We ran PBE on ordered Hf0.5Zr0.5O2 [C2/m, No. 12] (+1% equibiaxial strain in (010)) and found that its lattice constant a is 12.08 Å, its b-axis length is 3.573 Å, its c-axis length is 6.308 Å, its D_calc is 8.270 g/cm³, its mean nearest-neighbor separation is 2.206 Å and its shortest Hf–neighbor distance in the first coordination shell is 2.204 Å.
When Ba2LuNi3O7 [Pmmm, No. 47] is calculated with PBE+U, the lattice constant a is 3.841 Å, the b-axis length is 3.962 Å and the c-axis length is 11.43 Å.
We ran LDA on NaNbO3 [R3c] and found that its lattice constant a is 5.417 Å, its c-axis length is 13.58 Å, its D_calc is 4.731 g/cm³ and its mean nearest-neighbor separation is 1.980 Å. Measurements on it find a = 5.481, c = 13.685 Å (12 K, neutron powder diffraction). Measurements on NaNbO3 (orthorhombic, Pbcm) find a density of 4.55 g/cm³.
We ran r2SCAN on face-centered cubic Th (initial structure: fcc) and found that its lattice constant a is 5.060 Å, its D_calc is 11.90 g/cm³, its mean nearest-neighbor separation is 3.578 Å and its shortest Th–X distance (X any atom) is 3.578 Å. In experiments on it, a = 5.08 Å (fcc) and the density is 11.73 g/cm³ (298 K, from structural data).
When ordered Ta0.5Nb0.5N [P-3m1, No. 164] (-1.2% equibiaxial strain in (0001)) is calculated with PBE, the lattice constant a is 2.939 Å, the c-axis length is 11.28 Å, the D_calc is 11.88 g/cm³, the mean nearest-neighbor separation is 2.202 Å, the shortest Nb–neighbor distance in the first coordination shell is 2.201 Å and the maximum distance from Nb to its first-shell neighbors is 2.213 Å.
When α-quartz SiO2 [P3221] (+1% uniaxial strain along [1-100]) is calculated with PBE, the lattice constant a is 5.059 Å, the c-axis length is 5.503 Å, the D_calc is 2.467 g/cm³, the mean nearest-neighbor separation is 1.626 Å, the shortest Si–neighbor distance in the first coordination shell is 1.626 Å and the maximum distance from Si to its first-shell neighbors is 1.629 Å. Measurements on unstrained SiO2 (P3221) find a = 4.98, c = 5.46 Å (diffraction). Measurements on unstrained SiO2 (quartz (low), P3121) find a density of 2.66 g/cm³ (X-ray density).
We ran PBE+D3(BJ) on ordered InSe0.125S0.875 [P3m1, No. 156] (under an applied pressure of 0.5 GPa) and found that its lattice constant a is 3.874 Å, its c-axis length is 32.10 Å, its D_calc is 4.862 g/cm³, its mean nearest-neighbor separation is 2.539 Å and its mean bond length between the In site and its 4 nearest neighbours is 2.598 Å.
When MnFe2 [P-3m1, No. 164] is calculated with PBE, the lattice constant a is 4.012 Å, the c-axis length is 2.427 Å, the D_calc is 8.178 g/cm³, the mean nearest-neighbor separation is 2.427 Å, the shortest Mn–neighbor distance in the first coordination shell is 2.427 Å and the maximum distance from Mn to its first-shell neighbors is 2.455 Å.
We ran PBEsol on HgZnPI [Pmm2] (-2% biaxial strain in the (001) plane) and found that its lattice constant a is 4.028 Å, its b-axis length is 4.339 Å, its c-axis length is 6.300 Å, its D_calc is 6.392 g/cm³, its mean nearest-neighbor separation is 2.446 Å and its shortest Zn–neighbor distance in the first coordination shell is 2.302 Å.
We ran PBE+U on RbNa2Ni2F7 [I4/mmm, No. 139] and found that its lattice constant a is 4.052 Å and its c-axis length is 19.99 Å.
We ran PBE on InGa2N3 [R3] (-1.2% biaxial strain in the (0001) plane) and found that its lattice constant a is 5.717 Å, its c-axis length is 16.42 Å, its D_calc is 6.352 g/cm³, its mean nearest-neighbor separation is 1.988 Å, its shortest Ga–neighbor distance in the first coordination shell is 1.930 Å and its maximum distance from Ga to its first-shell neighbors is 2.047 Å.
When PtPdSn8 [C222, No. 21] (uniaxial strain ∥ [100]: +2%) is calculated with PBEsol, the lattice constant a is 6.547 Å, the b-axis length is 11.31 Å, the c-axis length is 6.370 Å, the D_calc is 8.814 g/cm³, the mean nearest-neighbor separation is 2.782 Å and the shortest Sn–neighbor distance in the first coordination shell is 2.780 Å.
We ran PBE on Pb2NbRuO6 [P4/mmm, No. 123] (-1.5% equibiaxial strain in (001)) and found that its lattice constant a is 3.992 Å, its c-axis length is 8.098 Å, its D_calc is 9.063 g/cm³, its mean nearest-neighbor separation is 2.135 Å, its shortest Ru–neighbor distance in the first coordination shell is 1.996 Å and its maximum distance from Ru to its first-shell neighbors is 2.057 Å.
When ordered Ta0.4Nb0.6N [Cm, No. 8] (+2% equibiaxial strain in (001)) is calculated with PBE, the lattice constant a is 12.89 Å, the b-axis length is 3.017 Å, the c-axis length is 5.813 Å, the D_calc is 10.49 g/cm³, the mean nearest-neighbor separation is 2.218 Å and the shortest Nb–neighbor distance in the first coordination shell is 2.216 Å.
We ran PBEsol on ordered Sn0.125Si0.875 [R3, No. 146] (under an applied pressure of 4.5 GPa) and found that its lattice constant a is 9.485 Å, its c-axis length is 5.616 Å, its D_calc is 3.589 g/cm³, its mean nearest-neighbor separation is 2.355 Å, its shortest Si–neighbor distance in the first coordination shell is 2.310 Å and its maximum distance from Si to its first-shell neighbors is 2.771 Å.
When VWS2Se2 [P-6m2, No. 187] (under an applied pressure of 2 GPa) is calculated with PBE+D3(BJ), the lattice constant a is 3.186 Å, the c-axis length is 12.03 Å, the D_calc is 7.173 g/cm³, the mean nearest-neighbor separation is 2.431 Å and the mean bond length between the V site and its 6 nearest neighbours is 2.451 Å.
We ran PBEsol on ScInAlN3 [P3m1] (+1% biaxial strain in the (0001) plane) and found that its lattice constant a is 3.153 Å, its c-axis length is 7.577 Å, its D_calc is 5.823 g/cm³, its mean nearest-neighbor separation is 2.183 Å, its shortest Sc–neighbor distance in the first coordination shell is 2.215 Å and its maximum distance from Sc to its first-shell neighbors is 2.228 Å.
We ran PBE on LiNiO2 [P4/mmm, No. 123] (-0.75% equibiaxial strain in (110)) and found that its lattice constant a is 2.896 Å, its c-axis length is 3.808 Å, its D_calc is 5.078 g/cm³, its mean nearest-neighbor separation is 1.904 Å, its shortest Li–neighbor distance in the first coordination shell is 1.904 Å and its maximum distance from Li to its first-shell neighbors is 2.062 Å. Experimentally, unstrained LiNiO2 (R-3m) has a density of 4.8 g/cm³.
We ran r2SCAN on Ta2Nb3TiC6 [Pm] (-3.6% uniaxial strain along [010]) and found that its lattice constant a is 5.493 Å, its b-axis length is 3.038 Å, its c-axis length is 7.789 Å, its D_calc is 9.717 g/cm³, its mean nearest-neighbor separation is 2.191 Å and its shortest Ta–neighbor distance in the first coordination shell is 2.189 Å.
We ran PBE on Ti4MoN5 [R-3m, No. 166] (+2% equibiaxial strain in (0001)) and found that its lattice constant a is 3.056 Å, its c-axis length is 36.80 Å, its D_calc is 5.982 g/cm³, its mean nearest-neighbor separation is 2.141 Å, its shortest Ti–neighbor distance in the first coordination shell is 2.129 Å and its maximum distance from Ti to its first-shell neighbors is 2.147 Å.
When BaAuInAs2 [P3m1, No. 156] is calculated with PBEsol, the lattice constant a is 4.451 Å, the c-axis length is 7.893 Å, the D_calc is 7.343 g/cm³, the mean nearest-neighbor separation is 2.771 Å, the shortest As–neighbor distance in the first coordination shell is 2.570 Å and the maximum distance from As to its first-shell neighbors is 2.764 Å.
When TiMo [R-3m] (at 3 GPa) is calculated with r2SCAN, the lattice constant a is 3.022 Å, the c-axis length is 12.08 Å, the D_calc is 7.500 g/cm³, the mean nearest-neighbor separation is 2.664 Å, the shortest Mo–neighbor distance in the first coordination shell is 2.664 Å and the maximum distance from Mo to its first-shell neighbors is 3.022 Å.
When Cs2HfS3 [P2_1/m, No. 11] (uniaxial strain ∥ [001]: -2.25%) is calculated with PBEsol, the lattice constant a is 8.319 Å, the b-axis length is 3.873 Å, the c-axis length is 10.57 Å, the D_calc is 5.307 g/cm³, the mean nearest-neighbor separation is 2.752 Å and the shortest Hf–neighbor distance in the first coordination shell is 2.385 Å.
When RuNbO4 [Cmmm, No. 65] (uniaxial strain ∥ [100]: +1.2%) is calculated with LDA, the lattice constant a is 6.522 Å, the b-axis length is 6.554 Å, the c-axis length is 3.055 Å, the D_calc is 6.560 g/cm³, the mean nearest-neighbor separation is 1.986 Å and the shortest Ru–neighbor distance in the first coordination shell is 1.983 Å.
We ran PBE on Cu2AlN2I [I-4m2, No. 119] and found that its lattice constant a is 3.816 Å, its D_calc is 6.169 g/cm³ and its mean nearest-neighbor separation is 2.159 Å.
We ran PBE on TiMoCN [P3m1] (-0.5% uniaxial strain along [1-100]) and found that its lattice constant a is 2.925 Å, its c-axis length is 11.06 Å, its D_calc is 6.862 g/cm³, its mean nearest-neighbor separation is 2.157 Å, its shortest Ti–neighbor distance in the first coordination shell is 2.122 Å and its maximum distance from Ti to its first-shell neighbors is 2.231 Å.
We ran rVV10 on a two-dimensional structure of GeSb2SeTe3 and found that its lattice constant a is 4.241 Å, its mean nearest-neighbor separation is 2.964 Å and its geometric thickness (center to center of the outermost atoms) is 11.25 Å.
When a two-dimensional structure of Sn2GeMgO4 (+1.6% uniaxial strain along the shortest lattice vector) is calculated with PBEsol, the lattice constant a is 4.069 Å, the b-axis length is 6.961 Å, the mean nearest-neighbor separation is 2.020 Å, the geometric thickness (center to center of the outermost atoms) is 2.330 Å, the shortest Ge–neighbor distance in the first coordination shell is 1.994 Å and the maximum distance from Ge to its first-shell neighbors is 2.165 Å.
When W2Mo2S5Se3 [Pm, No. 6] (uniaxial strain ∥ [100]: +2.4%) is calculated with PBE+D3(BJ), the lattice constant a is 5.666 Å, the b-axis length is 3.185 Å, the c-axis length is 12.39 Å, the D_calc is 7.104 g/cm³, the mean nearest-neighbor separation is 2.437 Å and the shortest Mo–neighbor distance in the first coordination shell is 2.401 Å.
We ran r2SCAN on Ge3SnS2Te2 [P4/mmm, No. 123] (under an applied pressure of 1 GPa) and found that its lattice constant a is 4.125 Å, its c-axis length is 11.54 Å, its D_calc is 5.546 g/cm³, its mean nearest-neighbor separation is 2.843 Å, its shortest Te–neighbor distance in the first coordination shell is 2.835 Å and its maximum distance from Te to its first-shell neighbors is 2.936 Å.
We ran PBEsol on IrMoO5 [Amm2, No. 38] (+1.6% equibiaxial strain in (001)) and found that its lattice constant a is 3.815 Å, its b-axis length is 3.967 Å, its c-axis length is 12.26 Å, its D_calc is 6.590 g/cm³, its mean nearest-neighbor separation is 1.902 Å and its shortest Ir–neighbor distance in the first coordination shell is 1.907 Å.
We ran PBEsol on In3GaPAs3 [Pmm2] and found that its lattice constant a is 4.188 Å, its b-axis length is 8.399 Å, its c-axis length is 5.936 Å, its D_calc is 5.328 g/cm³, its mean nearest-neighbor separation is 2.505 Å and its shortest In–neighbor distance in the first coordination shell is 2.542 Å.